DFT results

BaYbNi2P2 (space group P-3m1) was studied in r²SCAN, where its V/N equals 19.2 Å³/atom.
Within r²SCAN, Rh2AlGe2 (space group P-3m1) is found to have a V/N of 15.6 Å³/atom.
Mg3CuAl5 (space group P-3m1) was studied in r²SCAN, where its V/N equals 17.4 Å³/atom.
Within r²SCAN, MnFe7 (space group R-3m) is found to have a V/N of 12.1 Å³/atom.
Within r²SCAN, RbYMo2O8 (space group Pbcn) is found to have a V/N of 16.3 Å³/atom.
Within optB86b-vdW, HfH2Br2 (space group P-4m2) is found to have a V/N of 18.2 Å³/atom.
HgSnF6 (space group R-3) was studied in r²SCAN, where its V/N equals 15.2 Å³/atom.
ThAl (space group Cmcm) was studied in r²SCAN, where its V/N equals 27.0 Å³/atom.
In the lab, SnWO4 (Pnna) shows a volume of 13.65 Å³/atom (diffraction). Within r2SCAN+rVV10, SnWO4 (space group P213) is found to have a V/N of 15.7 Å³/atom.
Within r2SCAN+rVV10, TaPtTe5 (space group Cmcm) is found to have a V/N of 28.2 Å³/atom.
TiOF2 (titanium oxyfluoride) (space group P-6m2) was studied in r²SCAN, where its V/N equals 15.1 Å³/atom.
RbNaSiO3 (space group P21) was studied in r2SCAN+rVV10, where its V/N equals 14.4 Å³/atom.